First-principles data

According to GGA-PBEsol, an Al$_{2}$SeSi(110) slab (I-42d) (8.0 Å thick layer) has an E$_{vac}$ − E$_{VBM}$ of 5.15 eV. At the r2SCAN+D4 level, an IORb$_{3}$(11-20) slab (P6$_{3}$/mmc) (11.6 Å thick layer) shows an E$_{vac}$ − E$_{VBM}$ of 1.52 eV. At the optPBE-vdW level, a CmCl$_{3}$(0001) slab (P6$_{3}$/m) (10.3 Å thick layer) shows an E$_{vac}$ − E$_{VBM}$ of 6.70 eV. According to r²SCAN, a Cu$_{2}$O$_{5}$Y$_{2}$(010) slab (C2/m) (3.9 Å thick layer) has an E$_{vac}$ − E$_{VBM}$ of 4.76 eV. According to HSE, gallium on the indium site (Ga$_{In}$) in a sheet of indium monosulfide (InS) (1/18 substitution) has an E$_{vac}$ − E$_{VBM}$ of 6.76 eV. At the r²SCAN level, an AlInPSb(11-20) slab (R3m) (10.5 Å thick layer) shows an E$_{vac}$ − E$_{VBM}$ of 4.91 eV. According to HSE, a CdSe$_{2}$Te$_{2}$Zn$_{3}$(11-20) slab (R3m) (8.4 Å thick layer) has an E$_{vac}$ − E$_{VBM}$ of 6.01 eV. According to LDA, an AgCaS$_{3}$Y(100) slab (P2$_{1}$/m) (7.3 Å thick layer) has an E$_{vac}$ − E$_{VBM}$ of 5.08 eV. According to r²SCAN, a (001)-cut slab of sodium antimony disulfide (NaSbS$_{2}$) (thickness ≈ 11 Å, Tl substituted for the outermost Na) has an E$_{vac}$ − E$_{VBM}$ of 4.25 eV. According to r2SCAN+D3(BJ), a 2D form of BrHHfSe (R3m) (2-layer stack) (remark: doubtful) has an E$_{vac}$ − E$_{VBM}$ of 6.40 eV. At the HSE level, a NbNiO$_{4}$(001) slab (C2/m) (6.1 Å thick layer) shows an E$_{vac}$ − E$_{VBM}$ of 7.94 eV. At the r²SCAN level, a 2D form of GeS$_{3}$Si (P2$_{1}$/c) (2-layer stack) shows an E$_{vac}$ − E$_{VBM}$ of 6.06 eV. According to SOGGA, the (10-10) surface of SrThCl6 (R-3) (7.8 Å film) has an E$_{vac}$ − E$_{VBM}$ of 7.75 eV. According to LDA, the (010) surface of KCl2 (C2/m) (8.6 Å film) has an E$_{vac}$ − E$_{VBM}$ of 6.17 eV. Measurements on SnO2 (rutile, P42/mnm) find an ionisation energy of 8.5 eV. According to r²SCAN, the (001) surface plane of stannic oxide (SnO$_{2}$) (Pnma) (11.3 Å thick layer) has an E$_{vac}$ − E$_{VBM}$ of 8.47 eV. According to GGA-PBEsol, an AlIn$_{3}$N$_{3}$P(11-20) slab (P3m1) (3.5 Å thick layer) has an E$_{vac}$ − E$_{VBM}$ of 5.40 eV.